{"compound": "LaFeO3", "space_group": "Pm-3m", "system": "at 3 GPa", "method": "PBEsol", "volume [Å³/atom]": 10.9, "measured": "LaFeO3 (Pnma) at ambient pressure: volume 12.11 Å³/atom (diffraction)"}
{"compound": "tetragonal TiSnPb₂O₆", "space_group": "P4mm", "method": "LDA", "volume [Å³/atom]": 12.9}